Heusler ScAg2In: theory against experiment

Lattice constant a: calculated: DFT-PBE 6.802 Å; DFT-PBEsol 6.677 Å; DFT (r2SCAN) 6.739 Å | measured: 6.72 Å (diffraction)
Volume: calculated: DFT (LDA) 17.89 Å³/atom; SCAN 18.92 Å³/atom; PET-MAD-S 1.6 (machine-learned potential) 19.16 Å³/atom; WC 18.68 Å³/atom; DFT-PBEsol 18.61 Å³/atom; DFT-PBE 19.67 Å³/atom; PET-OMat-S (machine-learned potential) 19.62 Å³/atom; PET-OMAD-S (machine-learned potential) 18.6 Å³/atom; DFT (r2SCAN) 19.13 Å³/atom; r²SCAN+rVV10 18.84 Å³/atom; r²SCAN-L 19.42 Å³/atom; rVV10 19.84 Å³/atom; CHGNet 0.3.0 (machine-learned potential) 19.69 Å³/atom; revTPSS 18.7 Å³/atom | measured: 18.97 Å³/atom (diffraction)